CdBr3 (C2) by PET-MAD-S 1.6 (machine-learned potential) (remark: doubtful: it relaxed to a cell whose proportions differ from the given one's by over 8%) => volume 35 Å^3/atom
SnGeSTe (R3m), +0.8% (0001) biaxial strain by GGA-PBEsol => volume 25 Å^3/atom
RuW3CN (C2) by HSE => volume 12 Å^3/atom
RbSbCl3F (P1) by r²SCAN => volume 32 Å^3/atom
Al4N3P (P-43m), +1.5% (001) biaxial strain by vdW-DF-cx => volume 13 Å^3/atom
CuAu2Ta (P4mm) by EAM (force field) => volume 16 Å^3/atom
AlNaO2 (I-42d) by GGA-PBEsol => volume 12 Å^3/atom
AuCuLaMg (R3m) by r2SCAN+SOC => volume 22 Å^3/atom
In2B3P4As (R3m) by HSE => volume 17 Å^3/atom
SnPdTi (P63/mmc) by HSE => volume 17 Å^3/atom
Ni2TaB2 (I4/mmm) by SevenNet-l3i5 (machine-learned potential) => volume 10 Å^3/atom
Au3Ta2 (P4/nmm) by BEEF-vdW => volume 18 Å^3/atom
Hf3SiC (Pm-3m) by LDA => volume 16 Å^3/atom
LuAsO4 (P4/nbm) by HSE => volume 11 Å^3/atom [observed: LuAsO4 (I41/amd): volume 12.53 Å³/atom (diffraction)]
Cr4N (Cmmm), pressure: 5 GPa by mBEEF => volume 10 Å^3/atom
AuLaAs (I41md) by r²SCAN => volume 24 Å^3/atom